Calculated properties

- monoclinic NiLiP$_2$O$_7$ (space group C2, monoclinic): DFT-PBEsol theoretical VBM–CBM gap 0.00 eV
- monoclinic NbTaSc$_2$O$_8$ (space group P2, monoclinic), uniaxial strain ε = +1.2% along [100]: DFT-PBEsol (remark: doubtful) hole eff. mass (directional harmonic avg.) 2.748 mₑ
- orthorhombic Li$_2$GeS$_3$ (space group Cmc2$_1$, orthorhombic): DFT (LDA) electron effective mass m* 0.68 mₑ
- rhombohedral ordered Cd$_{0.25}$Zn$_{0.75}$S (space group R3m, rhombohedral): TPSS theoretical VBM–CBM gap 1.64 eV [measured: Cd0.25Zn0.75S (alloy, P63mc): band gap 3.2 eV (film, optical absorption)]
- Ni2PtPd (space group C2/m), -3% biaxial strain in the (001) plane: DFT-PBE N(E) within ~0.2 eV of E$_F$ 1.389 states/eV per atom, mean Fermi speed 2.715 10⁵ m/s, spin polarization around the Fermi energy -64.20 %, largest local spin magnetic moment μ$_{spin}$ 0.792 μB
- 4H-SiC (space group P63mc), started as P63mc: DFT-PBEsol mass density 3.223 g cm⁻³, average nearest-neighbor distance 1.884 Å, unit cell dimension a 3.078 Å, cell parameter along the c axis 10.07 Å, shortest interatomic distance involving Si 1.883 Å [measured: density 3.22 g/cm³ (4H, 298 K, from lattice parameters), a = 3.08 Å (4H, may contain about 1 at% Al, X-ray diffraction)]
- tetragonal Cu$_2$NiCo (space group P4mm, tetragonal): DFT-PBEsol magnetic moment 0.51 μB/atom
- orthorhombic AlIn$_3$Y$_2$N$_6$ (space group Amm2, orthorhombic): MS2 (remark: doubtful: it includes the strain energy of another functional's geometry) formation enthalpy -0.61 eV per atom